Calculated properties

| Crystal | Symmetry | Case | Theory | Directional harmonic mean hole mass ⟨1/m$_{h}$*⟩⁻¹ [m₀] | experimental value |
|---|---|---|---|---|---|
| zinc-blende CdTe | F-43m | +0.5% biaxial strain in the (001) plane | mBJ | 0.299 | unstrained CdTe (F-43m): hole mass 0.72 mₑ (of the heavy hole) |